* K4H2ClBr (P2/m), at 6 GPa: SevenNet-0 (machine-learned potential) volume per atom 22.8 Å^3/atom
* CsRb2Mg3H9 (R3m): DFT-r2SCAN volume per atom 15.7 Å^3/atom
* Mg3CdTeS3 (R3m), -1% uniaxial strain along [11-20]: DFT-PBEsol volume per atom 25.3 Å^3/atom
* InGaAl2O6 (R-3), -1% uniaxial strain along [0001]: DFT-PBEsol volume per atom 10.5 Å^3/atom
* SrSb2HfO6 (R3, rhombohedral): MACE-MPA-0 (machine-learned potential) volume per atom 17.8 Å^3/atom
* LuAu4Sn (P6/mmm, hexagonal): PET-OMat-S (machine-learned potential) volume per atom 20.7 Å^3/atom
* CrAl2Ga2 (Fmmm): DFT-PBEsol volume per atom 17.6 Å^3/atom
* Al4ZrTiO10 (Amm2, orthorhombic): DFT-HSE06 volume per atom 10.6 Å^3/atom
* CaF2-type nickel disilicide: DFT (LDA) volume per atom 12.7 Å^3/atom [observed: volume = 13.17 Å³/atom (diffraction)]
* Ca6ZrSe8 (Fm-3m, cubic): DFT-HSE06 volume per atom 27.4 Å^3/atom
* cubic magnesium silicide, under biaxial strain of -1% in the (111) plane: DFT-r2SCAN volume per atom 20.8 Å^3/atom [observed: unstrained Mg2Si (Fm-3m): volume = 21.22 Å³/atom (diffraction)]
* Ba2Cu3Ag (Cm): DFT-PBEsol volume per atom 24.8 Å^3/atom